Simulation summary

formula; space group; system; expt.; theory; remark; average volume per atom [A^3/atom]
MoO3; P4/ncc; -; MoO3 (Pnma): volume = 12.69 Å³/atom (diffraction); rev-vdW-DF2; -; 13.5
cubic inverse perovskite Ca₃GeO; -; +1.5% uniaxial strain along [001]; unstrained Ca3GeO (Pm-3m): volume = 21.14 Å³/atom (diffraction); DFT-PBEsol; -; 20.5
tetragonal ordered CaS₀.₅Te₀.₅; P4/mmm; -; -; DFT-r2SCAN; -; 28.2
trigonal Sn₃S₂Se₄; P-3m1; -; -; PET-OMAD-S+D3(BJ) (machine-learned potential); doubtful: it relaxed to a cell whose proportions differ from the given one's by over 8%; 22.6